First-principles data

When MgP4 (P21/c) is calculated with DFT-r2SCAN, the modulus of elasticity in shear is 42 GPa and the elastic modulus (E) is 103 GPa.

When NiO6Si2Sr (I4) is calculated with r2SCAN+U, the theoretical density is 3.90 g/cc and the decomposition energy (negative if stable) is 128 meV per atom.

When LiMn2Rh5Sb2 (R3m) is calculated with DFT-r2SCAN, the magnetization M is 1.02 μB per atom.

We ran DFT-PBE on EuPbPd (Pnma) and found that its magnetization M is 2.32 μB per atom. In the lab, it shows a saturation moment per atom of 2.133 μB (powder, in a saturating field, 3 K, vibrating sample magnetometry at 80 kOe).

When F2Hg (Fm-3m) is calculated with DFT-PBE, the E_f is -1.39 eV atom⁻¹. In experiments on it, the formation enthalpy is -405 kJ/mol, or -1.4 eV/atom (298 K).

We ran DFT-r2SCAN on AsGdSe (P4/nmm) and found that its average volume per atom is 22.8 A^3/atom.

When KLiAl2Se4 (I-4) is calculated with HSEsol, the calculated E_gap is 3.58 eV.

We ran DFT-r2SCAN on Cl6CsTa (F-43m) and found that its E_f is -1.85 eV atom⁻¹. As measured, Cl6CsTa (phase not stated) has a formation enthalpy of -1410 kJ/mol, or -1.8267 eV/atom (single crystal, 298 K).

We ran DFT-r2SCAN on Cr2FeO8Rb (C2/m) and found that its site magnetic moment (max.) is 3.84 μB, its net magnetization is 0.00 T and its E(lowest non-FM order) − E(FM) is -17 meV per magnetic atom.

When HTaW7 (Pmm2) is calculated with DFT-r2SCAN, the calculated E_gap is 0.00 eV.

When Br6IrRu (P-31m) is calculated with r2SCAN+rVV10, the theoretical density is 5.96 g/cc and the cohesive energy (E_coh) is 3.25 eV atom⁻¹.

We ran DFT-PBE on B4Co3Nb (P63/m) and found that its theoretical density is 7.35 g/cc, its cohesive energy (E_coh) is 6.29 eV atom⁻¹ and its N(EF) is 0.90 per eV per atom.

We ran DFT-r2SCAN on AsNaSn (P63mc) and found that its theoretical density is 4.25 g/cc, its decomposition energy (negative if stable) is 37 meV per atom and its cohesive energy (E_coh) is 2.78 eV atom⁻¹.

When Cl6FeK2 (I4/mmm) is calculated with DFT-PBE, the magnetization M is 0.00 μB per atom.

We ran DFT-HSE06 on AcCuNb2O7 (P4/mmm) and found that its calculated E_gap is 1.57 eV.

We ran DFT-r2SCAN on Fe2LiN3Sr2 (C2/c) and found that its site magnetic moment (max.) is 2.44 μB, its net magnetization is 0.00 T and its E(lowest non-FM order) − E(FM) is -423 meV per magnetic atom.

When FeNaS2 (I-42d) is calculated with r2SCAN linear response, mean field, the molecular-field Néel point from a linear-response calculation is 1559 K.

When FFeNi2O3 (C2/m) is calculated with r2SCAN+U+rVV10, the site magnetic moment (max.) is 3.95 μB, the net magnetization is 0.81 T and the E(lowest non-FM order) − E(FM) is -73 meV per magnetic atom.

We ran DFT-r2SCAN on Al3CaPd2 (P6/mmm) and found that its mismatch between the occupied parts of the Pd d band and the copper d band is 0.77 eV.

When BaLu(BO3)(CO3) (P21/m) is calculated with DFT-PBE, the average volume per atom is 13.1 A^3/atom.

We ran DFT-r2SCAN on BiLuO3 (P3m1) and found that its theoretical density is 10.19 g/cc, its decomposition energy (negative if stable) is 127 meV per atom and its cohesive energy (E_coh) is 5.47 eV atom⁻¹.

We ran DFT-PBE on B4TaV2 (Immm) and found that its B0 is 285 GPa.

When LiScSe2 (Cmmm) is calculated with r2SCAN+rVV10, the E_f is -1.82 eV atom⁻¹.

We ran r2SCAN+U on CoF6Nb (P-1) and found that its average volume per atom is 13.8 A^3/atom.

We ran DFT-r2SCAN on CoH2Ni2 (P-3m1) and found that its site magnetic moment (max.) is 1.51 μB, its net magnetization is 0.73 T, its magnitude of the spin polarization at the Fermi level is 69 % and its E(lowest non-FM order) − E(FM) is 29 meV per magnetic atom.

We ran DFT-PBE on rock-salt OYb (nonmagnetic calculation) and found that its E_f is -2.82 eV atom⁻¹.

When CsF4Ho (C2/m) is calculated with r2SCAN+rVV10, harmonic, the r2SCAN-calculated lowest optical vibrational frequency at Γ (minus sign for imaginary modes) is 36 cm⁻¹, the r2SCAN frequency of the highest-lying Γ phonon before the LO-TO correction is 473 cm⁻¹, the softest cell-doubling zone-boundary phonon in r2SCAN (imaginary frequencies given as negative) is 21 cm⁻¹, the r2SCAN most negative phonon frequency (0 if no imaginary modes) is 0 cm⁻¹, the r²SCAN maximum phonon frequency ω_max is 532 cm⁻¹ and the mean phonon wavenumber at the r²SCAN level is 211 cm⁻¹.

We ran vdW-DF-cx on Br2F4PbSn2 (Fmm2) and found that its theoretical density is 6.01 g/cc.

When 4H-MnO3Sr is calculated with r2SCAN+U+rVV10, the theoretical density is 5.49 g/cc and the decomposition energy (negative if stable) is -41 meV per atom.

When KBPO4F (Cc) is calculated with r2SCAN0, the average volume per atom is 12.7 A^3/atom.

We ran r2SCAN+rVV10 on Br2Cu3O4Tl4 (P4/mmm) and found that its theoretical density is 7.57 g/cc, its decomposition energy (negative if stable) is 77 meV per atom, its cohesive energy (E_coh) is 3.52 eV atom⁻¹ and its N(EF) is 0.11 per eV per atom.

We ran DFT-PBE on IrLa2Si (P-3m1) and found that its theoretical density is 7.89 g/cc, its decomposition energy (negative if stable) is 131 meV per atom, its cohesive energy (E_coh) is 5.75 eV atom⁻¹ and its N(EF) is 0.78 per eV per atom.